{"formula": "Td-MoTe2", "xc": "r²SCAN+rVV10", "theoretical bandgap [eV]": 0.00, "measured": "MoTe2 (2H, P63/mmc): band gap = 1.0 eV (indirect, bulk)"}
{"formula": "Sm4Mg13Ni4Cd3", "sg": "Immm, no. 71", "xc": "r2SCAN", "remark": "4f levels left out", "theoretical bandgap [eV]": 0.00}
{"formula": "HgWF6", "sg": "R-3, no. 148", "xc": "HSE06", "theoretical bandgap [eV]": 1.65}
{"formula": "Cu2Hg(CN)4", "sg": "P1, no. 1", "xc": "r²SCAN+rVV10", "theoretical bandgap [eV]": 1.68}
{"formula": "Ba2BiPaO6", "sg": "Fm-3m, no. 225", "xc": "HSE06", "theoretical bandgap [eV]": 3.61}
{"formula": "LuCu5S4", "sg": "P2_1/m, no. 11", "xc": "r2SCAN", "theoretical bandgap [eV]": 0.43}
{"formula": "Al2CO", "sg": "Pmc2_1, no. 26", "xc": "G0W0 with spin-orbit coupling", "theoretical bandgap [eV]": 4.15}
{"formula": "KU2O6", "sg": "P42/mmc", "xc": "r²SCAN+U", "theoretical bandgap [eV]": 1.51}
{"formula": "K3BeH5", "sg": "I4/mcm, no. 140", "xc": "DD-RSH-CAM", "theoretical bandgap [eV]": 6.92}
{"formula": "elpasolite Cs2NaScBr6", "sg": "Fm-3m, no. 225", "xc": "HSE06", "theoretical bandgap [eV]": 4.54}
{"formula": "Mn4CN2", "sg": "P4/mmm, no. 123", "xc": "r2SCAN", "theoretical bandgap [eV]": 0.00}
{"formula": "MgRhF7", "sg": "Imma, no. 74", "xc": "HSE06", "theoretical bandgap [eV]": 2.29}
{"formula": "Ba2MnFeO5", "sg": "Aem2, no. 39", "xc": "r2SCAN", "theoretical bandgap [eV]": 1.36}
{"formula": "Fe2O3", "sg": "C2/c, no. 15", "xc": "PBE", "theoretical bandgap [eV]": 0.79, "measured": "Fe2O3 (α): band gap = 2.2 eV (300 K, indirect)"}
{"formula": "LuOF", "sg": "R-3m, no. 166", "xc": "HSE06", "theoretical bandgap [eV]": 7.01}
{"formula": "BaHg2Pb2", "sg": "I4/mmm", "xc": "r2SCAN", "theoretical bandgap [eV]": 0.00}
{"formula": "SrB2O3F2", "sg": "P212121", "xc": "r2SCAN", "theoretical bandgap [eV]": 8.01}
{"formula": "CaSiN2", "sg": "I-42d, no. 122", "xc": "DD-RSH-CAM", "theoretical bandgap [eV]": 6.29, "measured": "CaSiN2 (orthorhombic, Pbca): optical gap = 4.16 eV (approximate value, diffuse reflection spectrum)"}
{"formula": "Ba2FeO3", "sg": "P2_1/c, no. 14", "xc": "HSE06", "theoretical bandgap [eV]": 3.46}
{"formula": "TlBiGe3Te5", "sg": "R3m", "xc": "HSE06", "theoretical bandgap [eV]": 0.61}
{"formula": "ScFe2Co3", "sg": "P6/mmm, no. 191", "xc": "PBE", "theoretical bandgap [eV]": 0.00}
{"formula": "MnRuSi", "sg": "Pnma, no. 62", "xc": "r2SCAN", "theoretical bandgap [eV]": 0.00}
{"formula": "BaCa2Bi2", "sg": "P-3m1, no. 164", "xc": "HSE06", "theoretical bandgap [eV]": 1.61}
{"formula": "YPO4", "sg": "F-43m, no. 216", "xc": "DD-r²SCANH with spin-orbit coupling", "theoretical bandgap [eV]": 9.35, "measured": "YPO4 (I41/amd): band gap = 8.1 eV"}
{"formula": "HfGeO4", "sg": "I4_1/a, no. 88", "xc": "HSE06", "theoretical bandgap [eV]": 6.18}
{"formula": "Rb3CuZrS4", "sg": "Cm", "xc": "r2SCAN", "theoretical bandgap [eV]": 2.79}
{"formula": "Ca2AuO2Cl", "sg": "R-3m", "xc": "DD-r²SCANH with spin-orbit coupling", "theoretical bandgap [eV]": 4.64}
{"formula": "Ba2OTe", "sg": "P4/nmm, no. 129", "xc": "DD-r²SCANH with spin-orbit coupling", "theoretical bandgap [eV]": 3.07, "measured": "optical gap = 2.93 eV (for light polarised perpendicular to c, at an unstated temperature, by optical absorption, on a thin flake of a single crystal)"}
{"formula": "β-PbO2", "xc": "r²SCAN+rVV10", "theoretical bandgap [eV]": 0.00, "measured": "optical gap = 1.7 eV (β)"}
{"formula": "NaReO4", "sg": "Pnma, no. 62", "xc": "HSE06", "theoretical bandgap [eV]": 6.19}
{"formula": "LuNiP", "sg": "F-43m, no. 216", "xc": "HSE06", "theoretical bandgap [eV]": 0.86}
{"formula": "PbHgO2", "sg": "C2/c", "xc": "HSE06", "theoretical bandgap [eV]": 2.55}